CaCu₂GaSi (I4mm, #107) | PET-OMat-S (machine-learned potential) | softest optical mode frequency at q = 0 (negative if unstable) 76.88 cm^-1
SrMg2Cu2 (I4/mmm) | MACE-MPA-0 (machine-learned potential) | softest optical mode frequency at q = 0 (negative if unstable) 98.82 cm^-1
In₂Ga₂STe₃ (Pm, #6) | HSE06+D3(BJ) | formation energy per atom -0.43 eV/atom
HfZrSnS6 (Cm), +2% biaxial strain in the (001) plane | HSE06+D3(BJ) | atomic volume 22.2 Å^3/atom
InAg₆Al (P6̄m2, #187) | MACE-MPA-0 (machine-learned potential) | formation energy per atom -0.05 eV/atom
AgAuZnSiSe₄ (I4̄, #82) | HISS+SOC | electron band mass 0.14 m_0
LaY₂In₃ (P4/mmm, #123) | PET-OMat-S (machine-learned potential) | softest optical mode frequency at q = 0 (negative if unstable) 64.47 cm^-1
hcp Ag (P6₃/mmc, #194) | PET-OMat-S (machine-learned potential) | atomic volume 17.8 Å^3/atom [measured: volume 17.81 Å³/atom (diffraction)]
Sc₂AgAl (P4/mmm, #123), same cell size and shape as Sc₂CuAl | DFT-PBEsol | basal-plane ρλ 17.30 10⁻¹⁶ Ω m² | c-axis resistivity–mean free path product 10.80 10⁻¹⁶ Ω m²
Ag₄Si (Cmmm, #65), same cell size and shape as Pd₄Si | DFT-HSE06 | calculated band-gap energy 0.00 eV
Au₃Ag (Fmmm, #69) | DFT-HSE06 | mean density of states in a window of roughly ±0.4 eV centred on EF 0.247 states/eV per atom
Ta3S2 (I4/mmm) | vdW-DF2 | softest optical mode frequency at q = 0 (negative if unstable) 54.79 cm^-1
Ti₂MoAl (Fm3̄m, #225) | LAK | formation energy per atom -0.38 eV/atom
La₁₀CuAu (I4/mmm, #139) | SevenNet-l3i5 (machine-learned potential) (remark: doubtful: it relaxed to a cell whose proportions differ from the given one's by over 8%) | G_VRH 7.89 GPa | E_Hill 21.80 GPa | maximum phonon frequency at Γ (simulation cell) 87.17 cm^-1 | energy of mixing ΔE_mix (reference states: La₅Au and La₅Cu, both in space group P4/mmm) -2.391 meV atom⁻¹ | Hill-averaged Poisson ratio 0.382 | vL (polycrystal) 2.470 km s⁻¹
weberite-type La3TaO7 (Cmcm), -0.5% uniaxial strain along [100] | DFT-r2SCAN | calculated direct band gap 4.115 eV [measured: unstrained La3TaO7 (orthorhombic weberite, Cmcm): band gap 4.6 eV]
Ge₃SiC₄ (P6̄m2, #187) | DFT-HSE06 | calculated band-gap energy 2.28 eV
HfTi₂CN (Imm2, #44) | DFT-HSE06 | mean density of states in a window of roughly ±0.4 eV centred on EF 0.294 states/eV per atom | maximum phonon frequency at Γ (simulation cell) 681.2 cm^-1 | energy of mixing ΔE_mix (reference states: HfTi₂N₂ and HfTi₂C₂, both in space group Immm) -31.98 meV atom⁻¹
ZnIn₄P₄S (R3m, #160) | DD-PBE0 | calculated direct band gap 1.186 eV
ScCo₄Zn (F4̄3m, #216) | MS-B86bl | net magnetic moment μ 0.89 μB/atom
GeTe2 (I4/mmm), on the lattice of SnTe2 | rVV10 (remark: without LO-TO splitting) | ω_max(Γ) 166 cm^-1
CsK₂Na₂H₅ (C2/m, #12) | DFT-r2SCAN | electron band mass 0.65 m_0
Bi3SbGe2O10 (P1) | DFT-PBEsol (remark: doubtful: two programs disagree under PBEsol) | hole effective mass (harmonic mean over directions) 2.462 m_0
RbCsAg₂Au₂P₂ (C2, #5) | DFT-PBEsol | hole effective mass (harmonic mean over directions) 0.247 m_0 | G_VRH 5.80 GPa | E_Hill 16.48 GPa | maximum phonon frequency at Γ (simulation cell) 436.4 cm^-1 | energy of mixing ΔE_mix (reference states: RbCsAu₄P₂ and RbCsAg₄P₂, both in space group I4̄m2) -7.063 meV atom⁻¹ | Hill-averaged Poisson ratio 0.420
Sr₆GeO₈ (Fm3̄m, #225) | DFT-HSE06 | calculated band-gap energy 3.16 eV